DFT results

Zn2In2S5 in R3m by r²SCAN+rVV10 → volume 22 Å3/atom [experimental value: volume 22.00 Å³/atom (diffraction)]